Calculated properties

Cu3AgGe2S4Te2 [P1] by r2SCAN+D3(BJ) → enthalpy of formation -0.30 eV/atom
CuAl3As2Se2 [P-4m2] by r2SCAN → enthalpy of formation -0.68 eV/atom
InGa₂Ge [R3̄m, no. 166] by r2SCAN → mass per unit volume 6.599 g/cm^3, average nearest-neighbour interatomic distance 2.953 angstrom, average distance from the Ge site to its 12 nearest neighbors 2.996 angstrom
BaHgAsH [P4/nmm, no. 129] by PBEsol → mass per unit volume 7.949 g/cm^3, average nearest-neighbour interatomic distance 2.715 angstrom, lattice parameter along the a axis 4.530 angstrom, unit-cell parameter c 8.426 angstrom, average distance from the Hg site to its 4 nearest neighbors 2.814 angstrom
Pb₄Te₂Br₃Cl [Cm, no. 8] by rVV10 → enthalpy of formation -0.87 eV/atom
LiH₂I [Pmmn, no. 59] by PBEsol0 → theoretical VBM–CBM gap 5.95 eV
V₃Zn₆Al₂Ga [C2/m, no. 12], -2.25% biaxial strain in the (001) plane, other dimensions held by HSE06 → near-Fermi-level density of states (DOS, window half-width ≈ 0.4 eV) 0.224 states/eV per atom, strain energy per atom 14.72 meV atom⁻¹, average in-plane normal stress (+ tensile, − compressive) -8.067 GPa
H₃S₂ [P1, no. 1] by HSE06+D3 → lattice parameter along the a axis 4.210 angstrom, lattice parameter b 5.861 angstrom, unit-cell parameter c 7.151 angstrom, mass per unit volume 1.342 g/cm^3, average nearest-neighbour interatomic distance 1.344 angstrom, shortest S nearest-neighbour distance 1.337 angstrom
HfIr₂In [I4/mmm, no. 139] by PBEsol → enthalpy of formation -0.64 eV/atom
zinc-blende MgSe [F4̄3m, no. 216], +1.5% biaxial strain in the (111) plane by M11-L → theoretical VBM–CBM gap 3.27 eV; vs experimental value: unstrained MgSe (zinc blende, F-43m): band gap = 4.05 eV (300 K)
V₅Cu [Cmmm, no. 65] by r2SCAN → mean atomic volume 13.0 Å3/atom
HgGaI₄ [P1̄, no. 2] by PET-MAD-S 1.6+D3(BJ) (machine-learned potential) (remark: without LO-TO splitting) → top zone-centre optical mode 244 cm-1
Ti₃Ag [P4/mmm, no. 123] by HSE06 → mean atomic volume 17.2 Å3/atom; vs experimental value: volume = 17.31 Å³/atom (diffraction)
Sr2AuAs [R-3m] by PBEsol → bulk modulus B0 31 GPa
epsilon-Ti2N [P42/mnm] by HSE06 → near-Fermi-level density of states (DOS, window half-width ≈ 0.2 eV) 0.340 states/eV per atom
ScInAl₂N₄ [R3m, no. 160], +1% biaxial strain in the (0001) plane by r2SCAN → theoretical direct gap Eg,dir 2.915 eV
ScPd₂Cu [P4/mmm, no. 123] by HSE06 (remark: doubtful: it includes the strain energy of another functional's geometry) → enthalpy of formation -0.84 eV/atom
Cu₃PS₄ [I4̄2m, no. 121] by PBEsol → enthalpy of formation -0.33 eV/atom
Al₃GaTiO₈ [Cm, no. 8] by r2SCAN → enthalpy of formation -3.06 eV/atom
SnPbScI7 [Cm] by PBEsol → polycrystalline shear modulus in the Voigt-Reuss-Hill approximation 8.56 GPa, VRH Young's modulus 21.00 GPa, Poisson's ratio (Voigt–Reuss–Hill average) 0.226, polycrystalline longitudinal sound velocity 2.095 km/s, polycrystalline transverse sound velocity 1.246 km/s
SrRhGa [P4/nmm, no. 129], +1.5% biaxial strain in the (001) plane by r2SCAN → mean atomic volume 24.2 Å3/atom
ZnCdSn₃O₈ [Cm, no. 8], +1.5% uniaxial strain along [010] by r2SCAN → lattice parameter along the a axis 10.23 angstrom, lattice parameter b 6.328 angstrom, unit-cell parameter c 5.384 angstrom, mass per unit volume 6.447 g/cm^3, average nearest-neighbour interatomic distance 2.050 angstrom, shortest Sn nearest-neighbour distance 2.020 angstrom
Ti₂Ag [I4/mmm, no. 139] by r2SCAN → enthalpy of formation -0.05 eV/atom; vs experimental value: formation enthalpy = -6.901 kJ/mol (powder, direct synthesis calorimetry)
Pb2Sb2O4BrCl [Amm2], -1.6% uniaxial strain along [001] by PBEsol → mean atomic volume 18.8 Å3/atom
YV₂Ga₂ [I4/mmm, no. 139], at 20 GPa by AM05 → near-Fermi-level density of states (DOS, window half-width ≈ 0.2 eV) 0.881 states/eV per atom
NiZnF₄ [I4̄, no. 82] by PET-OMat-S (machine-learned potential) → mean atomic volume 19.4 Å3/atom
B2AsSb [R3m], +3% uniaxial strain along [1-100], other dimensions held by HSE12s → theoretical VBM–CBM gap 1.06 eV
Ni2AuSn2 [P3m1], at 9 GPa by r2SCAN → lattice parameter along the a axis 4.202 angstrom, unit-cell parameter c 5.210 angstrom, mass per unit volume 11.50 g/cm^3, average nearest-neighbour interatomic distance 2.530 angstrom, shortest Ni nearest-neighbour distance 2.455 angstrom, maximum first-shell bond length around nickel 2.760 angstrom
layered hexagonal MgMoN₂, +1.6% uniaxial strain along [11-20], other dimensions held by GLLB-SC → theoretical direct gap Eg,dir 1.870 eV
SrO₂ [I4/mmm, no. 139] by PBEsol → theoretical VBM–CBM gap 2.75 eV
BaMgS₂ [Pmmn, no. 59] by r2SCAN → enthalpy of formation -2.05 eV/atom
Ca₂Rh₃As [R3̄m, no. 166], -0.5% biaxial strain in the (0001) plane by PBEsol (remark: without LO-TO splitting) → top zone-centre optical mode 280 cm-1